DFT results

formula & space group & system & functional & remark & result & experiment \\
\hline
TaVGe & #74 & - & PET-OMat-S (machine-learned potential) & - & polycrystalline shear modulus in the Voigt-Reuss-Hill approximation 76.95 GPa; Hill-averaged Young's modulus 202.8 GPa; Poisson's ratio (Voigt–Reuss–Hill average) 0.318; polycrystalline P-wave velocity 5.121 km s⁻¹; transverse elastic wave velocity in the polycrystal 2.645 km s⁻¹; elastic-constant Debye temperature T$_D$ 355.0 K & - \\
CoGaGe & #129 & - & PBEsol & - & electronic DOS in a window of about ±0.2 eV centered on the Fermi energy 0.416 states/eV per atom; spin polarization near the Fermi level 21.92 %; largest atomic spin magnetic moment 0.500 μB; E$_{MAE}$ (easy axis > 0) 0.020 meV/atom; magneto-crystalline anisotropy energy (MAE) per volume (positive values favour an easy axis) 0.224 MJ/m³; local orbital moment on the most magnetic species 0.027 μB & - \\
InV$_4$NiSe$_8$ & #216 & - & PBEsol & - & elastic constant C$_{44}$ 39.15 GPa; largest atomic spin magnetic moment 1.203 μB; Poisson's ratio (Voigt–Reuss–Hill average) 0.337; polycrystalline P-wave velocity 4.860 km s⁻¹; transverse elastic wave velocity in the polycrystal 2.411 km s⁻¹; elastic-constant Debye temperature T$_D$ 298.3 K & - \\
BaIrAlO$_6$ & #163 & - & GAM & - & formation enthalpy -1.41 eV/atom & - \\
Ag2CoSiTe4 & I-42m & - & PBEsol & - & electronic DOS in a window of about ±0.2 eV centered on the Fermi energy 0.697 states/eV per atom; spin polarization near the Fermi level -31.08 %; largest atomic spin magnetic moment 1.355 μB & - \\
Gd3NbO7 & C2221 & - & HSE06 & - & computed band gap 4.16 eV & - \\
TaCu3 & P63/mmc & - & EAM (force field) & - & lowest zone-center optical phonon frequency (negative if imaginary) 76.27 1/cm & - \\
KInAs & #12 & - & HSE06 & - & computed min. direct gap 1.233 eV; hole effective mass m$_h$* harmonically averaged over directions 0.735 m_e & - \\
ZnHgSSe & #10 & - & r²SCAN & - & cell volume per atom 20.2 Å³ per atom & - \\
MgInSnBi & #99 & - & RPA@r2SCAN & doubtful: it includes the strain energy of another functional's geometry & formation enthalpy -0.04 eV/atom & - \\
PtPdAuGa & P4mm & - & HSE06 & - & electronic DOS in a window of about ±0.2 eV centered on the Fermi energy 0.233 states/eV per atom; average band velocity magnitude at E$_F$ 10.31 10⁵ m/s; polycrystalline shear modulus in the Voigt-Reuss-Hill approximation 48.13 GPa; Hill-averaged Young's modulus 132.3 GPa; elastic constant C$_{11}$ 236.1 GPa; elastic constant C$_{12}$ 137.4 GPa & - \\
CrIr$_3$ & #221 & - & BEEF-vdW & - & bulk modulus K 293 GPa & - \\
Mg$_2$SnSi$_2$O$_8$ & #12 & in the unit cell of Mg$_2$SnGe$_2$O$_8$ & PBEsol & - & computed min. direct gap 3.162 eV & - \\
Tl2TeCl4Br2 & I4/mmm & - & LDA & - & computed min. direct gap 2.462 eV & - \\
VSe & #194 & -1% equibiaxial strain in (0001) & r²SCAN & not the ground state & cell volume per atom 19.0 Å³ per atom & unstrained VSe (P63/mmc): volume 16.59 Å³/atom (diffraction) \\
Mn$_3$Co$_2$PtIr$_2$ & #42 & - & PBEsol & not the ground state & calculated density 14.55 g/cm³; nearest-neighbor distance averaged over all atoms 2.517 Å; cell length a 7.303 Å; b-axis lattice constant 7.431 Å; lattice parameter c 7.253 Å; average Ir-site bond length (12 nearest neighbors) 2.592 Å & - \\
MgHg3Te4 & Amm2 & - & optB88-vdW & doubtful: it includes the strain energy of another functional's geometry & formation enthalpy -0.27 eV/atom & - \\
NiAlF6 & R-3 & - & PET-OMat-S (machine-learned potential) & - & lowest zone-center optical phonon frequency (negative if imaginary) 138.1 1/cm & - \\
Co$_3$Ge & #221 & - & LDA & - & total magnetic moment per atom 0.27 μB/atom & - \\
Cu4Lu4Se7S & Imm2 & - & r²SCAN & - & hole effective mass m$_h$* harmonically averaged over directions 1.269 m_e & - \\
Ag & #229 & uniaxial strain ε = +2.4% along [001] & r²SCAN & - & cell volume per atom 17.4 Å³ per atom & unstrained Ag (Fm-3m): volume 17.05 Å³/atom (293 K, diffraction) \\
Ta$_4$Fe$_5$Ge & #123 & in the unit cell of V$_4$Fe$_5$Ge & PBEsol & - & optical reflectivity at a wavelength of 589 nm 57.13 %; real part of the complex refractive index at 589 nm 4.442; optical extinction coefficient at a wavelength of 589 nm 3.439; real part of the complex refractive index at 193 nm 2.320; optical extinction coefficient at a wavelength of 193 nm 2.911 & - \\
RuPt2Ni2Ga5 & P4mm & at 2 GPa & vdW-DF-C09 & - & computed band gap 0.00 eV & - \\
PbZn$_4$S$_3$Se$_2$ & #44 & - & PBEsol & - & formation enthalpy -0.62 eV/atom & - \\
L12 AgCu3 & Pm-3m & - & HSE06 & - & bulk modulus K 114 GPa & - \\
Sr3WO6 & Fm-3m & - & PET-MAD-S 1.6 (machine-learned potential) & - & lowest zone-center optical phonon frequency (negative if imaginary) -155.8 1/cm & - \\
C$_{10}$H$_8$N$_6$ & #14 & - & rVV10 & doubtful & hole effective mass m$_h$* harmonically averaged over directions 3.087 m_e & - \\
BaCaCu$_2$As$_2$ & #164 & - & PET-OMAD-S (machine-learned potential) & - & cell volume per atom 21.7 Å³ per atom & - \\
FeCo$_3$Si$_2$ & #12 & P = 5 GPa & PBEsol & - & total magnetic moment per atom 0.59 μB/atom & - \\
PbBi2O6 & P-31m & - & r2SCAN+rVV10 & - & computed min. direct gap 1.213 eV & - \\
NpZn$_3$ & #221 & - & HSE06 & not the ground state & computed band gap 0.00 eV & - \\
LaPtPdIn$_2$ & #129 & - & PBEsol & - & cell volume per atom 22.0 Å³ per atom & - \\